monoclinic ZnCoF₄ (space group P2₁/c) by r2SCAN+U => first moment of the normalized zinc partial phonon density of states 191 1/cm, first moment of the normalized cobalt partial phonon density of states 221 1/cm, first moment of the normalized fluorine partial phonon density of states 292 1/cm
chalcopyrite CuAlSe₂ (space group I4̄2d) by r2SCAN meta-GGA => max. longitudinal piezo coefficient e 0.05 C/m2, longitudinal piezoelectric d constant maximised over direction 0.6 pC/N, largest piezoelectric shear constant d 1.3 pC/N, absolute value of the hydrostatic piezoelectric modulus dh 0.0 pC/N, longitudinal piezoelectric g constant maximised over direction 7.9 mV m/N, max. coupling kt² 0.0 %
monoclinic C₇H₇CaNO₆ (space group C2/c), mobile holes (h⁺) by r2SCAN + SOC (remark: The holes are so heavy that they may hop rather than move in bands, which the calculation assumes) => S at carrier concentration 1e+18 cm⁻³ and T = 600 K 799 uV/K, S at carrier concentration 1e+19 cm⁻³ and T = 600 K 601 uV/K, S at carrier concentration 1e+20 cm⁻³ and T = 600 K 402 uV/K, S at carrier concentration 1e+21 cm⁻³ and T = 600 K 204 uV/K
orthorhombic LaCoAl₄ (space group Pmma), mobile holes (h⁺) by r2SCAN + SOC (remark: The undoped crystal's own electrons and holes change the coefficient by 10 μV/K or more up to 10²⁰ per cm³ at 300 K, up to 10²¹ at 600 K and up to 10²¹ at 900 K, and the second set's often at heavier doping and lower temperature too. Those values, of which some even have their sign reversed, hang on the overlap, and on giving electrons and holes the same relaxation time. HSE06 gives these bands no gap) => S at carrier concentration 1e+18 cm⁻³ and T = 300 K -5 uV/K, S at carrier concentration 1e+19 cm⁻³ and T = 300 K -5 uV/K, S at carrier concentration 1e+20 cm⁻³ and T = 300 K -1 uV/K, S at carrier concentration 1e+21 cm⁻³ and T = 300 K 15 uV/K
monoclinic MgP₂O₆ (space group C2/c), 600 K by r2SCAN meta-GGA => lattice thermal conductivity along the a axis within a single 100 nm grain 1.4 W m-1 K-1, intragrain lattice thermal conductivity along b for a grain size of 100 nm 1.5 W m-1 K-1, c-axis κph within one 100 nm crystallite 1.3 W m-1 K-1
NaTa3O8 (space group Ibam) by r2SCAN meta-GGA => low-frequency dielectric constant 42.4
orthorhombic Ba₃ThSe₇ (space group Imm2) by r2SCAN+rVV10 (remark: without LO-TO splitting) => highest-frequency Γ mode without LO–TO splitting 273 1/cm
orthorhombic SrLaCoO₄ (space group Cmcm) by r2SCAN+U => rms atomic displacement of strontium per Cartesian direction at 0 K 0.037 angstrom, rms atomic displacement of lanthanum per Cartesian direction at 0 K 0.032 angstrom, rms atomic displacement of cobalt per Cartesian direction at 0 K 0.033 angstrom, rms atomic displacement of oxygen per Cartesian direction at 0 K 0.059 angstrom
monoclinic CsCrCl₃ (space group C2/c) by r2SCAN+U+rVV10 => heat capacity per unit mass at constant volume and 298 K 0.407 J/g·K
orthorhombic Te₂SO₇ (space group Pmn2₁) by r2SCAN and r2SCAN+rVV10 (remark: signs depend on the cell's orientation) => ionic Pockels coefficient r33 7.15 pm/V, ionic Pockels coefficient r51 6.23 pm/V, ionic Pockels coefficient r13 2.12 pm/V, ionic Pockels coefficient r23 -0.08 pm/V, ionic Pockels coefficient r42 0.50 pm/V
B-Nb₂O₅ by r2SCAN meta-GGA => average second-order on-site IFC of Nb atoms 496 N/m, average second-order on-site IFC of O atoms 226 N/m
triclinic Bi₁₄WO₂₄ (space group P1) by HSE06 hybrid DFT => high-frequency dielectric constant ε∞ 4.86, refractive index n 2.21, Δn 0.021, normal-incidence reflectance below the band gap 0.141, electronic polarizability 89.6 Å³ per formula unit
triclinic Bi₂B₈O₁₅ (space group P1̄) by r2SCAN meta-GGA => high-frequency dielectric constant ε∞ 2.93, phonon contribution to the static permittivity 4.21, refractive index n 1.71, Δn 0.158, normal-incidence reflectance below the band gap 0.069, electronic polarizability 28.1 Å³ per formula unit
monoclinic Ba₂P₂Se₆ (space group P2₁/c), 300 K by r2SCAN+rVV10 => median mean free path of heat-carrying phonons 30 nm, κ-weighted median phonon speed 1.6 km s⁻¹, median phonon scattering time for heat-carrying modes 16 ps
In5As3S3 (space group Pmm2), at 300 K by r2SCAN+rVV10 => median heat-carrier speed in the least thermally conductive direction 1.4 km s⁻¹, median phonon lifetime (heat-carrying modes, minimum-κ direction) 46 ps
cubic NiSbSe (space group P2₁3) by r2SCAN meta-GGA => highest phonon energy ħω_max 27 meV
β-Na₂CuP₂O₇ by r2SCAN meta-GGA => rms atomic displacement of sodium per Cartesian direction at 0 K 0.065 angstrom, rms atomic displacement of copper per Cartesian direction at 0 K 0.045 angstrom, rms atomic displacement of phosphorus per Cartesian direction at 0 K 0.043 angstrom, rms atomic displacement of oxygen per Cartesian direction at 0 K 0.061 angstrom
orthorhombic PtGeSe (space group Pca2₁) by r2SCAN + SOC (remark: The undoped crystal's own electrons and holes change the coefficient by 10 μV/K or more up to 10¹⁸ per cm³ at 600 K and up to 10¹⁹ at 900 K, and the second set's often at heavier doping and lower temperature too. Those values, of which some even have their sign reversed, hang on the gap, and on giving electrons and holes the same relaxation time. r2SCAN usually makes a gap too narrow. HSE06 gives these bands a gap of 0.86 eV) => σ/τ (undoped, 300 K) 1.7e-05 ×10¹⁸ per Ω m s, σ/τ (undoped, 600 K) 0.022 ×10¹⁸ per Ω m s, σ/τ (undoped, 900 K) 0.32 ×10¹⁸ per Ω m s
tetragonal LaIrGe₃ (space group I4mm) by PBEsol + SOC => electron-phonon resistivity at 300 K 27.0 μΩ·cm
BaGe2O5 (space group Cmce), electrons by r2SCAN + SOC => S at carrier concentration 1e+18 cm⁻³ and T = 600 K -443 uV/K, S at carrier concentration 1e+19 cm⁻³ and T = 600 K -250 uV/K, S at carrier concentration 1e+20 cm⁻³ and T = 600 K -92 uV/K
Ag2ZnGeS4 (space group Pmn21) by r2SCAN meta-GGA => main Raman peak position 355 1/cm, area percentage of the strongest Raman peak 46, Raman efficiency dS/dΩ of the most intense line 3200 ×10⁻⁹ per cm per sr, differential Raman cross section per unit volume summed over all lines 6900 ×10⁻⁹ per cm per sr, average electronic permittivity εel 6.32
hexagonal YGa₂ (space group P6/mmm) by r2SCAN meta-GGA => a-axis resistivity at 300 K 23 μΩ·cm, ρ (I ∥ c) at 300 K 48 μΩ·cm; vs lab value: YGa2 (P6/mmm): resistivity 48 μΩ cm (film, 295 K, four-probe)
monoclinic Bi₃AsTe₃ (space group P2₁/m) by HSE06 + SOC => thermoelectric power of the undoped crystal at 300 K -67 uV/K, thermoelectric power of the undoped crystal at 600 K -102 uV/K, thermoelectric power of the undoped crystal at 900 K -113 uV/K
monoclinic BaCO₃ (space group C2/c) by r2SCAN meta-GGA => first moment of the normalized barium partial phonon density of states 98 1/cm, first moment of the normalized carbon partial phonon density of states 996 1/cm, first moment of the normalized oxygen partial phonon density of states 468 1/cm